C11H7Cl3N2O (P-1): calculated and measured properties

Volume
- calculated, r2SCAN+rVV10: 11.75 Å³/atom
- lab: 12.67 Å³/atom (294 K, diffraction)